Simulation summary

| Crystal | Space group | Case | measured | Theory | Remark | Result |
|---|---|---|---|---|---|---|
| Ir2Pt | Cmcm | Co substituting for Pt, 1 in 12 | - | DFT (r2SCAN) | - | D(E) averaged from about 0.4 eV below to about 0.4 eV above EF 1.079 states/eV per atom; spin polarization near the Fermi level 2.01 %; largest on-site spin moment 2.142 μ_B |
| ScCuO2 | - | (11-20) film, about 10 Å thick | - | DFT (PBEsol) | - | a-axis lattice constant 5.546 Å; lattice parameter b 5.939 Å; mean nearest-neighbour distance 1.863 Å; thickness between the outermost atoms 7.900 Å |
| SnPtSc | - | (10-10) thin film, thickness t ≈ 8 Å | - | DFT (PBEsol) | - | work function 4.76 eV |
| GaPd2Ba | R-3m | - | - | optPBE-vdW | doubtful: it includes the strain energy of another functional's geometry | ΔHf -0.69 eV per atom |
| SnRu2La5 | Fmmm | yttrium atom occupying a lanthanum lattice site (YLa) (4-fold site), site fraction 1/20 | - | PET-OMAD-S (machine-learned potential) | - | substitution energy E_sub 0.09 eV |
| W3NbS4Se4 | P-6m2 | neutral tungsten-on-selenium antisite (WSe) (site 2 of 2), supercell size: 36 atoms | - | DFT (LDA) | - | D(E) averaged from about 0.4 eV below to about 0.4 eV above EF 0.322 states/eV per atom |
| LiCrGe2O6 | C2/c | (010) surface, 8.5 Å film | - | hybrid DFT (HSE06) | - | net magnetic moment μ 0.30 μB per atom |
| NiSiO3 | C2/c | (001) surface, 9.7 Å film | - | BEEF-vdW | - | largest on-site spin moment 1.620 μ_B |
| ordered Hg0.2Zn0.8S0.4Te0.6(010) surface | Cm | t_film = 4.1 Å | - | PET-OMat-S (machine-learned potential) | - | surface formation energy 0.14 J/m2 |
| Ag4CuNiIr | Cm | - | - | MACE-MPA-0 (machine-learned potential) | - | shear modulus (VRH average) 38.61 GPa; E_Hill 104.8 GPa; max. Γ phonon freq. (computed cell) 200.7 1/cm; E_mix (ref. IrNiCu5 and IrNiAg5, both Cm) 41.04 meV atom⁻¹; ν (Hill average) 0.357; polycrystalline longitudinal sound velocity 3.900 km s⁻¹ |
| Zn2Au4YMg(11-20) surface | R-3m | t_film = 11.2 Å | - | DFT (PBEsol) | doubtful | D(E) averaged from about 0.2 eV below to about 0.2 eV above EF 0.484 states/eV per atom |
| AgSrSi | P63/mmc | germanium atom occupying a silicon lattice site (GeSi), site fraction 1/8 | - | DFT (PBEsol) | - | D(E) averaged from about 0.4 eV below to about 0.4 eV above EF 0.716 states/eV per atom |
| AlHg2KS4 | I222 | neutral mercury-on-aluminum antisite (HgAl), supercell size: 32 atoms | - | PBEsol+D3(BJ) | doubtful: the moment doesn't fit the electron count, so bands are partly filled on this k-mesh | calculated largest energy gap near the Fermi level 1.550 eV; calculated electronic gap between occupied and empty levels 0.000 eV |
| Ru2Mo(110) surface | C2/m | t_film = 5.2 Å | - | PET-OMat-S (machine-learned potential) | - | surface formation energy 2.82 J/m2 |
| V2Te3 | - | bismuth atom occupying a tellurium lattice site (Bi_Te) (site 1 of 3) in a sheet, 16.7% Bi-doped | - | DFT (PBEsol) | - | D(E) averaged from about 0.4 eV below to about 0.4 eV above EF 0.624 states/eV per atom |
| MnSeF | P3m1 | nanosheet, 1-layer-thick film | - | LDA+U | - | calculated energy band gap 0.00 eV |
| ordered Sn0.375Ge0.625Se0.25Te0.75 | Cm | neutral selenium-on-tin antisite (SeSn) (site 1 of 3), supercell size: 48 atoms | - | DFT (r2SCAN) | - | average outward movement of the atoms coordinating the defect site 0.069 Å; greatest distance moved by any host atom 0.246 Å |
| Cd5Se3Te2 | I-4m2 | (100) surface, 8.8 Å film | CdSe0.6Te0.4 (hexagonal, P63mc): band gap = 1.55 eV (film, optical absorption) | hybrid DFT (HSE06) | - | calculated minimum vertical band gap 1.996 eV |
| Cu3NiPt(110) surface | Imm2 | t_film = 8.4 Å | - | DFT (r2SCAN) | - | work function 5.10 eV |
| ordered AgInSe1.5Te0.5 | C2 | gallium atom occupying an indium lattice site (GaIn), site fraction 1/8 | - | hybrid DFT (HSE06) | - | calculated largest energy gap near the Fermi level 1.003 eV; calculated electronic gap between occupied and empty levels 1.003 eV |
| Hf4Zr2TiN7 | R3m | O substituting for N (site 4 of 7), 4.76% O | - | WC | - | D(E) averaged from about 0.4 eV below to about 0.4 eV above EF 0.331 states/eV per atom |
| La2Pt4Al3Si | P-4m2 | neutral La vacancy, 30-atom cell | - | DFT (PBEsol) | - | D(E) averaged from about 0.4 eV below to about 0.4 eV above EF 0.587 states/eV per atom |
| Pd2La2Mg3(100) surface | C2/m | t_film = 14.4 Å | - | DFT (r2SCAN) | - | D(E) averaged from about 0.2 eV below to about 0.2 eV above EF 0.657 states/eV per atom |
| Si3C4 | Imm2 | Ga substituting for Si (site 6 of 6), 8.33% Ga | - | DFT (r2SCAN) | - | D(E) averaged from about 0.4 eV below to about 0.4 eV above EF 0.067 states/eV per atom |